Simulation summary

Calculations on CdAl4Sb4Se (R3m) with SevenNet-0 (machine-learned potential) (remark: without LO-TO splitting) yield a highest-frequency Γ mode without LO–TO splitting of 322 cm-1.
Calculations on W3Mo3Pt2 (P-4m2) (biaxial ε∥ = +2.4%, (001) plane) with DFT-PBEsol yield a density of states within about 0.2 eV of the Fermi energy of 0.848 states/eV per atom, an E(ε) − E(0) of 16.78 meV atom⁻¹ and a mean in-plane stress σ∥ (positive = tensile) of 7.164 GPa.
With DFT (r2SCAN), we obtain for CuGa2PSe2 (I-4m2) (same cell size and shape as CuIn2PSe2) an average nearest-neighbour interatomic distance of 2.515 Å and an average distance from the Ga site to its 4 nearest neighbors of 2.528 Å.
With rev-vdW-DF2, we obtain for Ti2ReSSe5 (Cm) (same cell size and shape as Mo2ReSSe5) a density of states within about 0.2 eV of the Fermi energy of 0.761 states/eV per atom.
Calculations on Mo (molybdenum) (Im-3m) (under uniaxial strain of +2.4% in the [001] direction) with r2SCAN+rVV10 (remark: doubtful) yield an E(ε) − E(0) of 11.81 meV atom⁻¹.
Calculations on IrMn (P4/mmm) (biaxial ε∥ = +1%, (001) plane) with hybrid DFT (HSE06) yield a density of states within about 0.4 eV of the Fermi energy of 0.794 states/eV per atom and a largest on-site spin moment of 3.901 Bohr magnetons.
Calculations on Ga3Al3As2Sb4 (P3m1) with DFT (r2SCAN) yield a formation energy of -0.27 eV/atom.
Calculations on MgAc2O4 (I4/mmm) with DFT (r2SCAN) yield a formation energy of -3.48 eV/atom.
Calculations on NbVB6 (Cm) with DFT-PBEsol yield a bulk elastic modulus of 272 GPa.
With SCAN, we obtain for MnP-type zirconium monotelluride (+1.5% [010]/[001] shear strain) a density of states within about 0.2 eV of the Fermi energy of 0.395 states/eV per atom.
With DFT (r2SCAN), we obtain for alpha-TiAu (biaxial ε∥ = -1.5%, (110) plane) a volume of 16.5 Å³ per atom. As measured, unstrained TiAu (Pm-3m) has a volume of 17.23 Å³/atom (diffraction).
With DFT (r2SCAN), we obtain for SrLaO4 (C2/m) (ordered C2/m structure with 54% unlike-atom pairs) a volume of 16.1 Å³ per atom.
With SevenNet-l3i5 (machine-learned potential), we obtain for PtAg2CuSn2 (Immm) a lowest ω_opt(Γ) (< 0 if imaginary) of 47.40 cm-1.
Calculations on InAlSe2 (R-3m) with DFT (r2SCAN) (remark: doubtful: two programs disagree under PBEsol) yield a c-axis length of 23.21 Å.
With r2SCAN+rVV10, we obtain for TiSn3SSe7 (Pm) (biaxial ε∥ = -1.6%, (001) plane) a reflectance (589 nm) of 29.09 %, a refractive index n (λ = 589 nm) of 3.102, a k at 589 nm of 0.820, a refractive index n (λ = 193 nm) of 2.025 and a k at 193 nm of 2.333.
With DFT-PBEsol, we obtain for mu-Nb7Co6 (under uniaxial strain of +2% in the [1-100] direction) a density of states within about 0.4 eV of the Fermi energy of 1.076 states/eV per atom, an E(ε) − E(0) of 4.787 meV atom⁻¹ and a uniaxial stress (+ tensile, − compressive) of 5.954 GPa.
With PET-MAD-S 1.6 (machine-learned potential), we obtain for NaBiW2O8 (C2/m) a volume of 13.3 Å³ per atom.
Calculations on C4Br4S3 (P-1) (+1.5% biaxial strain in the (010) plane) with r2SCAN+D3(BJ) yield a volume of 23.2 Å³ per atom.
With rev-vdW-DF2, we obtain for WMoS4 (P-6m2) a modulus of rigidity (Hill average) of 41.99 GPa, a Young's modulus E in the Hill approximation of 101.7 GPa, a second-order elastic constant C11 of 233.4 GPa, a second-order elastic constant C12 of 54.68 GPa and a second-order elastic constant C13 of 10.88 GPa.
With DFT (LDA), we obtain for CrTeBr (R3m) a net spin moment of 1.00 μB per atom.
Calculations on Kr (krypton) (R-3m) with GW (G₀W₀@HSE06) yield a computed smallest direct gap of 11.80 eV and a median of the optical transition energies of 17.45 eV. Experimentally, Kr (Fm-3m) has a band gap of 11.59 eV.
Calculations on KBa2O6Cl (R-3m) with r2SCAN50 yield a computed bandgap energy of 7.60 eV.
With DFT-PBEsol, we obtain for TiCo3 (Fm-3m) a formation energy of -0.13 eV/atom.
Calculations on HfZrPdS6 (P1) (+2% biaxial strain in the (010) plane, other dimensions held) with HSEsol yield a computed bandgap energy of 1.50 eV.
Calculations on KTlI2 (R-3m) with DFT (r2SCAN) yield a computed bandgap energy of 3.46 eV.
Calculations on MnSeTe (P3m1) with LDA (VWN) yield a density of states within about 0.2 eV of the Fermi energy of 0.630 states/eV per atom, a mean Fermi speed of 3.173 10⁵ m/s, a spin polarisation of the electronic states near the Fermi level of -0.26 % and a largest on-site spin moment of 3.066 Bohr magnetons.
Calculations on Sc2ZrNiCu2Al3 (Amm2) (biaxial ε∥ = +1.5%, (100) plane) with r2SCAN+rVV10 yield a volume of 16.2 Å³ per atom.
With DFT (LDA), we obtain for YbNi2As2 (I4/mmm) a density of states within about 0.2 eV of the Fermi energy of 0.496 states/eV per atom.
With DFT (LDA), we obtain for Pb2CdS3 (I4/mmm) (remark: doubtful: it includes the strain energy of another functional's geometry) a formation energy of -0.56 eV/atom.
Calculations on IrCo (Pm-3m) with hybrid DFT (HSE06) (remark: not the ground state) yield a formation energy of -0.17 eV/atom.
With DFT (r2SCAN), we obtain for Nb2AuAl3 (R-3m) (on the lattice of Nb2NiAl3) an average nearest-neighbour interatomic distance of 2.579 Å and an average distance from the Au site to its 6 nearest neighbors of 2.457 Å.
With DFT (LDA), we obtain for Fe2Ni9As (P4/mmm) (at 5 gigapascals) a net spin moment of 0.82 μB per atom.